Calculations on a (010) slab of AlIn$_2$F$_6$ (#12) (thickness t = 7.2 Å) with LDA (remark: doubtful) yield a workfunction of 6.04 eV.
Calculations on Pd substituting for Cu (next to 8 Al, 5 Cu and 1 Ir) in Al$_8$Cu$_3$Co$_4$Ir (#25) (1-in-6 replacement) with PET-OMat-S (machine-learned potential) yield a substitutional energy of -1.33 eV.
With PET-OMAD-S (machine-learned potential), we obtain for a neutral Se-on-Te antisite in Sn$_3$TeSe$_3$ (#11) (pure-element reservoirs, 28-atom supercell) a defect formation enthalpy ΔH$_f$ of -0.28 eV.
Calculations on Ba2CaCdTi2Se8 (Pm) with vdW-DF (remark: doubtful: it includes the strain energy of another functional's geometry) yield a ΔE$_f$ of -1.52 eV atom⁻¹.
Calculations on VPd2Ag (P4/mmm) with PBEsol yield a B$_0$ of 178 GPa.
Experiment gives AuZr3 (Pm-3n) a band gap of 0 eV (a metal, no gap). Calculations on AuZr$_3$ (#123) with HISS+SOC yield a theoretical E$_{gap}$ of 0.00 eV.
Calculations on a (010) slab of SrI$_2$ (#61) (thickness t = 7.6 Å) with HSE06 yield an electron affinity (EA) of 2.41 eV.
Calculations on ordered ZnS$_{0.25}$Se$_{0.75}$ (#8) with r2SCAN yield a theoretical width of the largest electronic gap close to E$_F$ of 1.975 eV and a theoretical gap between the highest occupied and lowest unoccupied levels of 1.975 eV.
Calculations on Pb$_2$Co$_3$Ir$_3$Mn$_3$Si (#44) with HSE12s yield an average volume per atom of 15.3 Å3/atom.
With PET-MAD-S 1.6 (machine-learned potential), we obtain for ScMoC2 (P63/mmc) an isotropic shear modulus μ (Hill approximation) of 146.8 GPa, an isotropic Young's modulus in the Voigt–Reuss–Hill (VRH) scheme of 367.2 GPa, an elastic constant C$_{11}$ of 437.8 GPa, an elastic constant C$_{12}$ of 168.3 GPa, an elastic constant C$_{13}$ of 145.9 GPa and an elastic constant C$_{33}$ of 415.2 GPa.
Calculations on Zr substituting for Nb in Sc2NbSi2 (P4/mbm) (1 in 6) with HSE06 yield an electronic DOS in a window of about ±0.4 eV centered on the Fermi energy of 0.576 states/eV per atom.
Calculations on Ag substituting for Pt in PtMg$_2$SrSi (#107) (1-in-5 replacement) with PBEsol yield a substitutional energy of 1.34 eV.